HgPbSeTe (P3m1, trigonal), cell parameters taken from CdHgSeTe
functional: r²SCAN+rVV10
remark: doubtful: the gap is so narrow that the bands may be crossed or inverted
calculated energy gap: 0.08 eV

tungsten diphosphide (WP2) (Immm, orthorhombic), cell parameters taken from TaP2
functional: vdW-DF
calculated energy gap: 0.00 eV
measured: unstrained WP2 (Cmc21): band gap = 0 eV (a metal, no gap)

CrCdF6 (R-3, rhombohedral)
functional: r²SCAN+rVV10
largest on-site spin moment: 1.723 μ_B

AgAsCO (P2_1/m, monoclinic)
functional: DFT (r2SCAN)
harmonic mean of the directional hole effective masses: 0.477 mₑ